Calculated properties

Q: What does DFT-HSE06 give for monoclinic Ra$_2$SrCaBr$_8$ (C2/m)?
A: The volume is 36.6 Å³ per atom.

Task: estimate the DFT (LDA) result for tetragonal Fe$_2$AlSi (P4/mmm) (-1.2% biaxial strain in the (100) plane) (remark: without LO-TO splitting).
Answer: highest zone-center phonon frequency 415 cm⁻¹

Q: What does DFT-r2SCAN give for NiAs-type niobium monosulfide (-3% biaxial strain in the (10-10) plane)?
A: The volume is 15.2 Å³ per atom.
As measured, unstrained NbS (P63/mmc) has a volume of 15.42 Å³/atom (diffraction).

Q: What does r2SCAN+D4 give for monoclinic Sr$_5$MgSe$_4$S$_2$ (C2/m) (remark: doubtful)?
A: The mean electron effective mass is 0.41 electron masses.